DFT results

When SnIrNb6 in Pm-3, #200 is calculated with PET-MAD-S 1.6 (machine-learned potential), the softest optical mode frequency at q = 0 (negative if unstable) is 86.80 1/cm.
When YZrIr2Al in I-4m2 (+2.4% uniaxial strain along [001]) is calculated with hybrid DFT (HSE06), the volume is 19.9 Å³/atom.
When Cu2SiO4 in I-42d, #122 is calculated with DFT-PBEsol, the DOS near E_F (about ±0.4 eV) is 0.811 states/eV per atom, the spin polarization around the Fermi energy is -27.70 % and the largest atomic spin magnetic moment is 0.402 μB.
When Sn2Pb2SeTe3 in R3m, #160 ((0001) biaxial strain, ε_∥ = +1%, ε_⊥ = 0) is calculated with DFT-PBEsol (remark: without LO-TO splitting), the highest phonon wavenumber at q = 0 (without LO–TO splitting) is 134 1/cm.
We ran MACE-MPA-0+D3(BJ) (machine-learned potential) on Ga2InTe2Se in Cm, #8 and found that its volume is 29.8 Å³/atom.
We ran WC on Al5As4Sb in R3m, #160 and found that its volume is 24.5 Å³/atom.
When Ta2O5 in Cmmm (at 6 GPa) is calculated with DFT-PBEsol (remark: doubtful: two programs disagree under PBEsol), the softest optical mode frequency at q = 0 (negative if unstable) is -31.15 1/cm.
Measurements on unstrained BP (F-43m) find a volume of 11.68 Å³/atom (diffraction). We ran DFT-PBEsol on wurtzite boron monophosphide (uniaxial [0001] strain of -2.4%) and found that its volume is 11.3 Å³/atom.
When orthorhombic platinum monosilicide (+6.75% shear deformation between [010] and [100]) is calculated with DFT (r2SCAN), the mean distance to the closest neighbouring atom is 2.413 angstrom, the d_min(Si–first shell) is 2.413 angstrom and the longest Si bond length in the first coordination shell is 2.888 angstrom.
We ran hybrid DFT (HSE06) on In2Mg6C in P4/mmm, #123 (remark: without LO-TO splitting) and found that its highest phonon wavenumber at q = 0 (without LO–TO splitting) is 549 1/cm.
We ran SevenNet-l3i5 (machine-learned potential) on ZnLaCa in I4mm, #107 and found that its E_f is -0.20 eV per atom.
We ran DFT-PBEsol on NiRh2LiC in P4/mmm, #123 and found that its bulk elastic modulus is 202 GPa.